Simulation summary

Compound	Symmetry	System	Method	Remark	Calculated E_gap [eV]	measured
CaWO4	I41/a	-	v2-sregTM	-	4.32	-
2H β-CuCNS	-	-	RS-DDH	doubtful: the result may owe much to the strain of another method's geometry	3.56	band gap = 3.6 eV
Rb2AgInBr4	P2/m	-	optB88-vdW	-	2.32	-
Zr3Sb	Pm-3m	-	rev-vdW-DF2	-	0.00	-
Ag2ZnPbS4	I-4	(001) in-plane biaxial strain of -1.5%, no out-of-plane cell relaxation	r2SCAN50	-	3.09	-
TiCrRu6	P4/mmm	-	HSE06	-	0.00	-
Rb2SeBr4	I4/mmm	(110) biaxial strain, ε = +1%	DD-RSH-CAM	-	4.37	-
InAlO3	R3m	-	r2SCAN	-	2.89	-